{"formula": "tetragonal InGa4As2Sb3", "sg": "I-4m2", "case": "(001) plane strained biaxially by +1.6%", "xc": "DFT-PBEsol", "average volume per atom [Å³/atom]": 27.7}
{"formula": "rhombohedral LiAgF2", "sg": "R-3m", "xc": "RPBE", "remark": "doubtful", "harmonic average of the effective mass of holes over crystal directions [mₑ]": 1.329}
{"formula": "orthorhombic ordered AlAs0.75Sb0.25", "sg": "Pmm2", "case": "(100) plane strained biaxially by -1.6%", "xc": "DFT-PBE", "remark": "without LO-TO splitting", "highest optical phonon frequency at Γ [cm-1]": 369}
{"formula": "monoclinic ZrPtNi2Si4", "sg": "Pm", "xc": "DFT-PBEsol", "average volume per atom [Å³/atom]": 14.0}
{"formula": "tetragonal GeOS", "sg": "P4/nmm", "xc": "r2SCAN+rVV10", "density of states within about 0.2 eV of the Fermi energy [states/eV per atom]": 0.449}
{"formula": "MnB4", "sg": "Immm", "case": "spins alternating (110) planes", "xc": "DFT-PBE", "density of states within about 0.4 eV of the Fermi energy [states/eV per atom]": 0.304, "max. atomic spin moment ms [μ_B]": 0.000}
{"formula": "orthorhombic ZrNbN2", "sg": "Imma", "case": "under uniaxial strain of +1% in the [100] direction, other dimensions fixed", "xc": "DFT-PBEsol", "density of states within about 0.4 eV of the Fermi energy [states/eV per atom]": 0.388, "strain energy [meV per atom]": 1.601, "uniaxial tensile stress (negative in compression) [GPa]": 4.922}
{"formula": "YCl3", "case": "sheet", "xc": "DFT-PBE", "harmonic average of the effective mass of holes over crystal directions [mₑ]": 1.599}
{"formula": "B4 zinc oxide", "case": "(0001) in-plane biaxial strain of +1.5%, no out-of-plane cell relaxation", "xc": "HSE06@PBE", "calculated band-gap energy [eV]": 2.38, "expt.": "unstrained ZnO (hexagonal, P63mc): band gap 3.3 eV"}
{"formula": "Y2Te2Se", "case": "2D form", "xc": "DFT-PBEsol", "CBM depth below vacuum [eV]": 4.97}
{"formula": "trigonal InGa3N3Sb", "sg": "P3m1", "case": "(0001) plane strained biaxially by +2%", "xc": "SCAN", "calculated band-gap energy [eV]": 0.00}
{"formula": "orthorhombic FePtNi2", "sg": "Pmmm", "xc": "SevenNet-l3i5 (machine-learned potential)", "Voigt–Reuss–Hill shear modulus [GPa]": 61.32, "Young's modulus (Voigt–Reuss–Hill average) [GPa]": 166.6, "Poisson's ratio (Voigt–Reuss–Hill average)": 0.358, "polycrystalline longitudinal sound velocity [km s⁻¹]": 4.734, "isotropic aggregate VS [km s⁻¹]": 2.226, "θD from the mean sound velocity [K]": 322.6}
{"formula": "monoclinic Ta3SbN4O4", "sg": "Cm", "xc": "DFT-PBE", "remark": "doubtful", "electron effective mass m* [mₑ]": 0.97}
{"formula": "tetragonal ordered Sn0.25Si0.25Ge0.5", "sg": "I-42d", "case": "uniaxial strain ε = +1% along [001]", "xc": "PET-MAD-S 1.6 (machine-learned potential)", "remark": "without LO-TO splitting", "highest optical phonon frequency at Γ [cm-1]": 380}
{"formula": "GeSi3O8", "sg": "P312", "xc": "DFT-r2SCAN", "energy relative to the P3 ordering [meV per atom]": -0.850}
{"formula": "omega-titanium", "xc": "revPBE", "average volume per atom [Å³/atom]": 17.5, "expt.": "Ti (P63/mmc): volume 17.66 Å³/atom (diffraction)"}